First-principles data

La4InSb2 in I-42d was studied in r2SCAN+rVV10, where its bulk modulus equals 53 GPa.

Within r2SCAN+rVV10, La4Ir2Te in R-3m is found to have a bulk modulus of 43 GPa.

Within r2SCAN+rVV10, SrCaPdZn in R3m is found to have a bulk modulus of 29 GPa.

Within DFT (r2SCAN), Ba2Rh5Ga4 in Fmmm is found to have a bulk modulus of 97 GPa.

Within DFT (r2SCAN), Ru5IrGa6 in Immm is found to have a bulk modulus of 230 GPa.

Within DFT (r2SCAN), Sc2Ir3Ga in P-3m1 is found to have a bulk modulus of 200 GPa.

Within r2SCAN+rVV10, Y8Ge3Te4Se in R-3m is found to have a bulk modulus of 69 GPa.

Within DFT (r2SCAN), Y2RhAl3 in P6_3/mmc is found to have a bulk modulus of 102 GPa.

AsI3 in R-3 was studied in r2SCAN+rVV10, where its bulk modulus equals 9 GPa.

Within DFT (r2SCAN), CeRu3B2 in P6/mmm is found to have a bulk modulus of 240 GPa.

BaHf4(PO4)6 in R-3 was studied in DFT (r2SCAN), where its bulk modulus equals 63 GPa.

Sr3Au8In3 in C2/m was studied in DFT (r2SCAN), where its bulk modulus equals 69 GPa.

Within DFT (r2SCAN), Ti6NbIn in Pm-3 is found to have a bulk modulus of 113 GPa.

Ba2CoWO6 in Fm-3m was studied in r2SCAN+U, where its bulk modulus equals 141 GPa.

Within DFT (r2SCAN), CaYNi2 in Amm2 is found to have a bulk modulus of 56 GPa.

Sr3Al2P4 in C2/c was studied in DFT (r2SCAN), where its bulk modulus equals 56 GPa.

Zr2Co2Cu in Immm was studied in DFT (r2SCAN), where its bulk modulus equals 145 GPa.

Within DFT (r2SCAN), Sc4PtAu3 in Pmm2 is found to have a bulk modulus of 112 GPa.

Within DFT (r2SCAN), LaNi3Ga4 in P4/mmm is found to have a bulk modulus of 111 GPa.

Within r2SCAN+U, TiTa2O6 in P4_2/mnm is found to have a bulk modulus of 199 GPa.

Ti4NbMn in C2/m was studied in DFT (r2SCAN), where its bulk modulus equals 145 GPa.

Within DFT (r2SCAN), Sc3GaO6 in R-3 is found to have a bulk modulus of 190 GPa.

Within DFT (r2SCAN), CaPd4Ge2 in P4_2/mnm is found to have a bulk modulus of 129 GPa.

Within DFT (r2SCAN), kieserite-type MgSeO4·H2O in C2/c is found to have a bulk modulus of 51 GPa.

Within DFT (r2SCAN), Cs2KRh(CN)6 in P2_1/c is found to have a bulk modulus of 16 GPa.

Within r2SCAN+rVV10, CuF2·2H2O in C2/m is found to have a bulk modulus of 49 GPa.

Within DFT (r2SCAN), Ca4Ni3In16 in P4/mmm is found to have a bulk modulus of 58 GPa.

Ba4AlNbO8 in Cmmm was studied in DFT (r2SCAN), where its bulk modulus equals 110 GPa.

Within DFT (r2SCAN), WAl12 in Im-3 is found to have a bulk modulus of 97 GPa.

Within DFT (r2SCAN), double perovskite Ba2TmNbO6 is found to have a bulk modulus of 155 GPa.

Within DFT (r2SCAN), VMn2Rh in P4/mmm is found to have a bulk modulus of 147 GPa.

In experiments on CrO2 (P42/mnm), the bulk modulus is 235 GPa (powder, high-pressure X-ray diffraction). rutile CrO2 was studied in r2SCAN+U, where its bulk modulus equals 244 GPa.